| Formula | Symmetry | System | Method | Remark | Computed band gap [eV] | observed |
|---|---|---|---|---|---|---|
| stishovite (SiO2) | No. 136 | - | HSEsol | - | 7.6 | optical gap 8.75 eV (single crystal, 290 K, optical absorption threshold) |
| trigonal Al3GaAsP3 | No. 156 | - | HISS+SOC | - | 2.2 | - |
| monoclinic BiCaTe3 | No. 12 | - | DFT-HSE06 | doubtful: it relaxed to a cell whose proportions differ from the given one's by over 8% | 0.9 | - |
| orthorhombic Pb2Sb2O4BrCl | No. 38 | - | DFT-HSE06 | - | 2.8 | - |
| monoclinic ZnCd2Mg2S5 | No. 8 | - | r2SCAN+D3(BJ)-ATM | - | 2.5 | - |
| Sr2AsI | R-3m | +3% uniaxial strain along [1-100] | TASK | - | 2.7 | - |
| orthorhombic AlTi2SiGe | No. 44 | - | DFT-HSE06 | - | 0.0 | - |
| monoclinic In2GaAs2Bi | No. 8 | - | HISS | - | 0.0 | - |
| tetragonal GaInCu2Se4 | No. 121 | - | DFT-HSE06 | - | 0.8 | - |
| tetragonal CdTe | No. 136 | - | DFT-r2SCAN | - | 1.3 | CdTe (zinc blende, F-43m): band gap 1.5 eV |
| monoclinic GaIn3P3Sb | No. 6 | - | AM05 | - | 0.0 | - |
| orthorhombic Ga3AgBa | No. 42 | - | r2SCAN+D4 | - | 0.0 | - |
| hexagonal Ni2Nb | No. 191 | - | HISS | - | 0.0 | - |
| trigonal Au2Ca2PSb | No. 156 | - | DFT-HSE06 | - | 0.0 | - |
| trigonal MoTi3Hf2N6 | No. 164 | - | DFT (LDA) | - | 0.0 | - |
| hexagonal diamond Si | - | (11-20)-plane biaxial strain: -1% | DFT (LDA) | doubtful: the gap is so narrow that the bands may be crossed or inverted | 0.0 | unstrained Si (4-layer polytype, P63/mmc): band gap 1.2 eV (optical transmission) |
| antiperovskite SnSr3O | - | - | DFT-r2SCAN | doubtful: the gap is so narrow that the bands may be crossed or inverted | 0.1 | - |
| orthorhombic AlInPAs | No. 25 | uniaxial strain ∥ [001]: +1.5% | GW (G₀W₀@HSE06) | - | 1.9 | - |
| tetragonal Al2GaSc2N5 | No. 119 | in the In2GaAl2N5 lattice | revTPSS | - | 2.3 | - |
| rhombohedral CdHg4SeTe4 | No. 160 | - | B3LYP | - | 0.2 | - |
| orthorhombic Ir4Ti3HfY2 | No. 21 | uniaxial strain ∥ [100]: +0.8% | DFT-HSE06 | - | 0.0 | - |
| monoclinic GaAuMgSe3 | No. 8 | - | DFT-HSE06 | - | 0.7 | - |
| tetragonal TiTe2 | No. 139 | - | DFT (LDA) | - | 0.0 | TiTe2 (P-3m1): band gap 0 eV (metallic, no gap) |
| Hf10ZnCd | I4/mmm | - | DFT-HSE06 | - | 0.0 | - |